## FeMnNiPd (space group Pmmm, #47)
SevenNet-l3i5 (machine-learned potential) results
average volume per atom: 13 Å³/atom

## ScSbSe2Te (space group R3m)
DFT (LDA) results
lowest ω_opt(Γ) (< 0 if imaginary): 54.32 cm⁻¹

## La₂MnO₆Pt (space group P2₁/c, #14)
DFT (r2SCAN) results
largest single-site spin moment (m_max): 4.370 μB

## ordered MoSeTe₀.₂₅S₀.₇₅ (space group Cm, #8), uniaxial strain ∥ [100]: +2%
PBE+D3(BJ) results
mh* (harmonic average over directions): 1.093 m_e
energy difference ΔE with respect to the unstrained lattice: 1.293 meV atom⁻¹
longitudinal stress in uniaxial tension (+) or compression (−): 0.984 GPa

## Mn₂O₉Sr₄Tl (space group Fmm2, #42)
DFT (r2SCAN) results
calculated k-mesh bandgap (can be wider than the actual bandgap, values under 0.1 eV given as 0): 0.00 eV

## Ga₃Li (space group Pm-3m, #221)
PET-MAD-S 1.6 (machine-learned potential) results
remark: without LO-TO splitting
highest Γ-point phonon frequency: 315 cm⁻¹

## Ag3Ni2In (space group P-6m2), +2% biaxial strain in the (0001) plane
DFT (r2SCAN) results
average volume per atom: 16 Å³/atom

## GeSe, two-dimensional structure, isotropic in-plane strain of +1.5%
DFT (PBEsol) results
CBM depth below vacuum: 3.5 eV

## Ti2CuAl (space group Cmmm), +3.6% uniaxial strain along [100], other dimensions held
DFT (r2SCAN) results
DOS within ~0.2 eV of EF: 1.021 states/eV per atom
Fermi-surface average of vF: 2.939 10⁵ m/s
energy difference ΔE with respect to the unstrained lattice: 9.836 meV atom⁻¹
longitudinal stress in uniaxial tension (+) or compression (−): 5.784 GPa

## NbO₄Sb (space group P-1, #2), with the lattice vectors of AsNbO₄
DFT (PBEsol) results
remark: without LO-TO splitting
highest Γ-point phonon frequency: 884 cm⁻¹

## wurtzite MgTe, (0001) plane strained biaxially by -3%
DFT (PBEsol) results
out-of-plane strain ε⊥ for the (0001) orientation: 2.741 %

## HfO₂ (space group P4₂/nmc, #137), (001) plane strained biaxially by +0.5%
GW (G0W0 from LDA) results
calculated band gap Eg: 6.4 eV
experiment: unstrained HfO2 (phase not stated): band gap = 5.8 eV (approximate value)

## CoCuF₅Rb (space group Imma, #74)
DFT (r2SCAN) results
largest single-site spin moment (m_max): 2.860 μB

## ordered Ba₀.₅Sr₀.₅NbO₃ (space group Fm-3m, #225), (001) plane strained biaxially by +0.5%
CHGNet 0.3.0 (machine-learned potential) results
energy difference ΔE with respect to the unstrained lattice: 0.488 meV atom⁻¹
average in-plane stress (tensile positive): 1.134 GPa

## ordered Ta₀.₅Nb₀.₅Mo (space group P2/m, #10)
DFT (r2SCAN) results
DOS within ~0.2 eV of EF: 0.628 states/eV per atom
Fermi-surface average of vF: 6.491 10⁵ m/s

## hcp Co (space group P6₃/mmc, #194), (0001) plane strained biaxially by -4.5%
SevenNet-l3i5 (machine-learned potential) results
remark: without LO-TO splitting
highest Γ-point phonon frequency: 288 cm⁻¹

## LuOs3B2 (space group P6/mmm), +0.8% biaxial strain in the (10-10) plane
DFT (PBEsol) results
average volume per atom: 13 Å³/atom
experiment: unstrained LuOs3B2 (P6/mmm): volume = 13.16 Å³/atom (diffraction)

## Lu3Mn3Ga2Si (space group P-6), -2% biaxial strain in the (0001) plane
DFT (PBEsol) results
net magnetic moment μ: 0.8 μ_B/atom

## AgCl₄In (space group R-3m, #166)
PBE+D3(BJ) results
remark: doubtful
mh* (harmonic average over directions): 2.537 m_e

## CuNi (space group P-6m2, #187)
DFT (PBEsol) results
ρλ along the c-axis: 10.57 10⁻¹⁶ Ω m²

## SnTe₄W (space group P-6m2, #187)
DFT (LDA) results
remark: doubtful: it includes the strain energy of another functional's geometry
enthalpy of formation: 0.0 eV/atom

## ordered Mg₀.₇₅Zn₀.₂₅O (space group Pm-3m, #221)
PBE+D3(BJ) results
average volume per atom: 9 Å³/atom

## A15 GaMo₃, (001) plane strained biaxially by +0.75%
DFT (PBE) results
average volume per atom: 15 Å³/atom
experiment: unstrained GaMo3 (Pm-3n): volume = 15.06 Å³/atom (40 K, diffraction)

## Ag₂MnRh (space group Fm-3m, #225), external pressure of 3 GPa
PET-OMat-S (machine-learned potential) results
average volume per atom: 15 Å³/atom

## CuGd₂O₄ (space group I4/mmm, #139), uniaxial strain ∥ [110]: -1.5%
MACE-MPA-0 (machine-learned potential) results
average volume per atom: 13 Å³/atom
experiment: unstrained CuGd2O4 (I4/mmm): volume = 12.75 Å³/atom (diffraction)

## GaAl2As2P (space group Cm), +2.4% uniaxial strain along [100]
DFT (PBE) results
me*: 0.35 m_e

## argutite (GeO₂), +1.5% [001] uniaxial strain, lateral dimensions fixed
DFT (PBEsol) results
lowest ω_opt(Γ) (< 0 if imaginary): 158.6 cm⁻¹

## NZr (space group P6₃/mmc, #194), uniaxial strain ∥ [11-20]: -1.5%
DFT (LDA) results
average volume per atom: 12 Å³/atom
experiment: unstrained NZr (Fm-3m): volume = 11.99 Å³/atom (diffraction)

## zinc-blende SeZn (space group F-43m, #216), uniaxial strain ∥ [110]: -2.4%
DFT (PBE) results
me*: 0.09 m_e
experiment: unstrained SeZn (F-43m): electron mass = 0.14 m_e (298 K)

## Li₆O₄Zn (space group P4₂/nmc, #137), (001) plane strained biaxially by +1.5%
DFT (PBE) results
remark: without LO-TO splitting
highest Γ-point phonon frequency: 663 cm⁻¹

## GeSbTe₄Y, two-dimensional structure
DFT (PBEsol) results
remark: doubtful
CBM depth below vacuum: 5.3 eV

## BiSbY₂ (space group R-3m, #166)
PET-OMat-S (machine-learned potential) results
lowest ω_opt(Γ) (< 0 if imaginary): 96.11 cm⁻¹